We ran HSE06 on Ga₂NAs (P4̄m2) (+1.5% shear strain between [110] and [001]) and found that its calculated Eg^dir is 0.569 eV, its elastic strain energy is 0.912 meV per atom and its shear stress is 1.192 GPa.
When orthorhombic Ga₂Se₃ (Imm2) is calculated with r²SCAN+D3(BJ), the calculated Eg^dir is 1.188 eV. Experimentally, Ga2Se3 (α, sphalerite, F-43m) has a smallest direct gap of 2.1 eV.
We ran GW (G0W0 from HSE06) on Sr2YSbO6 (C2/m) and found that its calculated Eg^dir is 6.699 eV.
We ran r²SCAN0 on In₃Al₂P₃Sb₂ (R3m) and found that its calculated Eg^dir is 1.016 eV.
We ran r²SCANh on RbKPdBr₄ (Pmmm) and found that its calculated Eg^dir is 2.392 eV.
When AgGaTe2 (I-42d) (-0.75% uniaxial strain along [110]) is calculated with DD-RSH-CAM, the calculated Eg^dir is 1.360 eV. As measured, unstrained AgGaTe2 (I-42d) has a band gap of 1.32 eV.
When LiZn₂GaS₄ (I4̄2m) (at 15 GPa) is calculated with r²SCAN, the calculated Eg^dir is 3.475 eV.
When InAlO₃ (R3m) (-2.4% biaxial strain in the (11-20) plane) is calculated with HSE06, the calculated Eg^dir is 4.322 eV.
When 3R-MoSe₂ (+0.5% uniaxial strain along [1-100]) is calculated with TASK, the calculated Eg^dir is 1.715 eV. As measured, unstrained MoSe2 (2H, P63/mmc) has a smallest direct gap of 1.69 eV (single crystal, 77 K, A exciton series limit, E perpendicular to c, exciton absorption series).
When CsMgSbCl₆ (P312) is calculated with HSE06, the calculated Eg^dir is 4.428 eV.
We ran HSE06+D3(BJ) on Hf2TiSe6 (R-3) and found that its calculated Eg^dir is 1.270 eV, its polycrystalline shear modulus in the Voigt-Reuss-Hill approximation is 33.68 GPa, its Hill-averaged Young's modulus is 80.75 GPa, its elastic stiffness constant C11 is 135.6 GPa, its elastic stiffness constant C12 is 26.63 GPa and its elastic stiffness constant C13 is 12.36 GPa.
We ran HSE06+D3(BJ) on CF₅NS₂ (P1̄) (at 3 GPa) and found that its calculated Eg^dir is 4.554 eV.
We ran DD-RSH-CAM on Sr₂YAgS₄ (P2/m) (on the lattice of Sr2YAgSe4) and found that its calculated Eg^dir is 3.286 eV.
We ran HSE12s on InAlB₂P₄ (Pm) and found that its calculated Eg^dir is 0.934 eV.
When RbLiMgSe₂ (I4̄m2) is calculated with rev-vdW-DF2, the calculated Eg^dir is 2.619 eV.
When Sb2S2Te (R3m) is calculated with r²SCAN+rVV10, the calculated Eg^dir is 0.870 eV.
When YCd2AsO6 (R3) is calculated with rev-vdW-DF2, the calculated Eg^dir is 1.893 eV.
We ran HSE06 on Ag₂HgSiSe₃Te (Cm) and found that its calculated Eg^dir is 0.879 eV.
We ran TASK on perovskite KZnF₃ (at 10 GPa) and found that its calculated Eg^dir is 9.105 eV.
When GaAl₂As₂Sb (Cm) is calculated with GW (G0W0 from HSE06), the calculated Eg^dir is 2.011 eV.
We ran DD-r²SCANH on RbLiBr2 (Immm) (-0.75% uniaxial strain along [100]) and found that its calculated Eg^dir is 7.319 eV.
When In₂Al₃As₃P₂ (Imm2) (at 8 GPa) is calculated with r²SCAN+D3(BJ), the calculated Eg^dir is 1.492 eV.
We ran GW (G0W0 from PBE) on LiZnP (F4̄3m) and found that its calculated Eg^dir is 2.452 eV.
We ran r²SCAN0 on OsRuFe2P8 (C2/m) (+2% uniaxial strain along [001], other dimensions held) and found that its calculated Eg^dir is 2.448 eV.
We ran DD-PBE0 on La₄N₂S₃ (C2/c) (-3% uniaxial strain along [010]) and found that its calculated Eg^dir is 2.847 eV.
We ran LDA (VWN) on LaTeF (R-3m) and found that its calculated Eg^dir is 1.468 eV.
We ran r²SCAN on Ra₂MgSeO₆ (Fm3̄m) and found that its calculated Eg^dir is 1.197 eV.
When KNaTl2I4 (P2/m) (+1.5% uniaxial strain along [100]) is calculated with GW (G0W0 from r²SCAN), the calculated Eg^dir is 4.462 eV.
We ran DD-r²SCANH on HgSb2Se2Cl2 (C2/m) and found that its calculated Eg^dir is 1.728 eV.
We ran HSE06 on BeAu₂SiTe₄ (I4̄) and found that its calculated Eg^dir is 1.001 eV.
We ran DSH on C2H6Zn (P21/c) and found that its calculated Eg^dir is 7.438 eV.
We ran optB86b-vdW+U on Cu₄Zn₂Sn₂Se₇S (P1) (at 3 GPa) and found that its calculated Eg^dir is 0.180 eV.